{"compound": "W4GaTe8", "space_group": "F-43m", "method": "PET-MAD-S 1.6 (machine-learned potential)", "remark": "without LO-TO splitting", "maximum zone-center phonon frequency (no LO-TO splitting) [cm-1]": 255}
{"compound": "Hg4SSe3", "space_group": "P3m1", "method": "GGA-PBEsol", "calculated bandgap [eV]": 0.0}
{"compound": "2H-tungsten diselenide", "space_group": "No. 194", "system": "ε_[11-20] = +1%, uniaxial", "method": "GFN1-xTB (tight binding)", "strain energy [meV atom⁻¹]": 1.022, "tension-positive uniaxial stress [GPa]": 1.709}
{"compound": "hexagonal Ni2FeCrP2", "space_group": "No. 189", "method": "GGA-PBE", "near-Fermi-level density of states (DOS, window half-width ≈ 0.4 eV) [states/eV per atom]": 0.785, "spin polarisation in the vicinity of the Fermi level [%]": -19.76, "largest local spin magnetic moment μ_spin [Bohr magnetons]": 1.750}
{"compound": "hexagonal AlInTe3", "space_group": "No. 194", "method": "PBE+D3(BJ)", "remark": "doubtful", "near-Fermi-level density of states (DOS, window half-width ≈ 0.2 eV) [states/eV per atom]": 0.129}
{"compound": "trigonal Zn6S5Se", "space_group": "No. 156", "method": "GLLB-SC", "orientationally averaged effective hole mass (harmonic average) [m0]": 0.463}
{"compound": "cubic calcium zirconium oxide", "space_group": "No. 221", "method": "GW (G0W0@PBE)", "calculated bandgap [eV]": 5.0}
{"compound": "rhombohedral Co2PF", "space_group": "No. 160", "method": "rev-vdW-DF2", "cell volume per atom [Å³/atom]": 12}
{"compound": "Sn2SSe", "space_group": "R-3m", "method": "GGA-PBEsol", "formation energy per atom [eV per atom]": -0.4}
{"compound": "Sn2GePb", "space_group": "P-4m2", "method": "GGA-PBEsol", "elastic modulus C33 [GPa]": 59.78, "elastic modulus C44 [GPa]": 25.44, "isotropic Poisson ratio (VRH)": 0.302, "polycrystalline longitudinal elastic wave velocity vl [km/s]": 3.226, "speed of sound (shear waves, polycrystal) [km/s]": 1.718, "Debye temperature from elastic constants [K]": 178.0}
{"compound": "monoclinic PtVTe4", "space_group": "No. 10", "system": "ε_[100] = -0.8%, uniaxial", "method": "PBE+D3(BJ)", "longest Te–neighbour distance in the first coordination sphere [Å]": 2.739, "average lateral strain [%]": 0.236}
{"compound": "In3Cu5O4", "space_group": "C2", "method": "SevenNet-l3i5 (machine-learned potential)", "cell volume per atom [Å³/atom]": 16}
{"compound": "WGeSi", "space_group": "Ibam", "system": "+2.4% uniaxial strain along [010], other dimensions held", "method": "GGA-PBEsol", "calculated bandgap [eV]": 0.0}
{"compound": "hcp nickel", "system": "-1.5% (0001) biaxial strain", "method": "PET-OMat-S (machine-learned potential)", "remark": "without LO-TO splitting", "maximum zone-center phonon frequency (no LO-TO splitting) [cm-1]": 292}
{"compound": "MgGeZn4O6", "space_group": "P3m1", "method": "MACE-MPA-0 (machine-learned potential)", "remark": "without LO-TO splitting", "maximum zone-center phonon frequency (no LO-TO splitting) [cm-1]": 552}
{"compound": "trigonal TiSiC2", "space_group": "No. 156", "method": "PW91", "remark": "doubtful", "orientationally averaged effective hole mass (harmonic average) [m0]": 0.703}
{"compound": "InAlO3", "system": "sheet", "method": "HSE", "calculated Eg^dir [eV]": 2.847}
{"compound": "rhombohedral La2ZnTiO6 (lanthanum zinc titanate)", "space_group": "No. 148", "system": "-1% (0001) biaxial strain", "experiment": "unstrained La2ZnTiO6 (P21/c): volume 12.33 Å³/atom (diffraction)", "method": "GGA-PBEsol", "cell volume per atom [Å³/atom]": 12}
{"compound": "WMoS4", "system": "sheet, +2% uniaxial strain in its plane, at right angles to a shortest lattice vector", "method": "HSE06@PBE", "electron affinity (EA) [eV]": 3.9}
{"compound": "tetragonal Sn2LaCsO6", "space_group": "No. 121", "method": "MACE-MPA-0 (machine-learned potential)", "wavenumber of the lowest-lying optical phonon at the Brillouin zone centre (negative if imaginary) [cm-1]": -110.0}
{"compound": "orthorhombic Hg2Ag3Zr3", "space_group": "No. 25", "system": "at a pressure of 8 GPa", "method": "GGA-PBEsol", "longest Ag–neighbour distance in the first coordination sphere [Å]": 3.019, "(V − V0)/V0 [%]": -6.255}
{"compound": "Pb2HfTiO6", "space_group": "P4/mmm", "method": "r²SCAN", "remark": "doubtful: it includes the strain energy of another functional's geometry", "formation energy per atom [eV per atom]": -2.7}
{"compound": "monoclinic Ag5In3O4", "space_group": "No. 3", "method": "GGA-PBE", "formation energy per atom [eV per atom]": -0.3}
{"compound": "rhombohedral Fe4GeSi3", "space_group": "No. 146", "system": "+1% (0001) biaxial strain", "method": "GGA-PBEsol", "lattice parameter a [Å]": 6.362, "unit-cell edge length c [Å]": 7.734, "volumetric mass density [g/cc]": 6.988, "mean nearest-neighbour distance [Å]": 2.298, "minimum distance from Fe to its nearest neighbors [Å]": 2.294, "longest Fe–neighbour distance in the first coordination sphere [Å]": 2.780}
{"compound": "trigonal AgNaCl2", "space_group": "No. 164", "system": "-1.5% (0001) biaxial strain", "method": "GLLB-SC", "remark": "doubtful", "orientationally averaged effective hole mass (harmonic average) [m0]": 1.365}
{"compound": "orthorhombic Ge2ZrSiO6", "space_group": "No. 25", "method": "GGA-PBEsol", "orientationally averaged effective hole mass (harmonic average) [m0]": 0.579}
{"compound": "monoclinic TaPO5", "space_group": "No. 15", "system": "-1.2% (100) biaxial strain", "experiment": "unstrained TaPO5 (P21/c): volume 14.08 Å³/atom (diffraction)", "method": "GGA-PBEsol", "cell volume per atom [Å³/atom]": 13}
{"compound": "Pt3NiGe2Si2", "space_group": "Pm", "method": "SevenNet-0 (machine-learned potential)", "wavenumber of the lowest-lying optical phonon at the Brillouin zone centre (negative if imaginary) [cm-1]": 35.47}
{"compound": "monoclinic Ge3Si3N8", "space_group": "No. 6", "system": "+3% (100) biaxial strain", "method": "PET-MAD-S 1.6+D3(BJ) (machine-learned potential)", "strain energy [meV atom⁻¹]": 24.77, "half-trace of the in-plane stress tensor (compression negative) [GPa]": 11.46}
{"compound": "cubic KCaI3 (potassium calcium iodide)", "space_group": "No. 221", "method": "r²SCAN", "calculated bandgap [eV]": 3.9}
{"compound": "rhombohedral Ni2BaSb2O8", "space_group": "No. 146", "method": "CHGNet 0.3.0 (machine-learned potential)", "wavenumber of the lowest-lying optical phonon at the Brillouin zone centre (negative if imaginary) [cm-1]": 30.86}
{"compound": "rutile magnesium fluoride", "space_group": "No. 136", "experiment": "formation enthalpy -263.5 kcal/mol, or -3.809 eV/atom (single crystal, 298 K)", "method": "PET-MAD-S 1.6 (machine-learned potential)", "formation energy per atom [eV per atom]": -3.9}